Simulation summary

[r²SCAN] chalcopyrite copper aluminium diselenide (I-42d): volume per atom = 22 Å3/atom [measured: volume = 21.54 Å³/atom (diffraction)]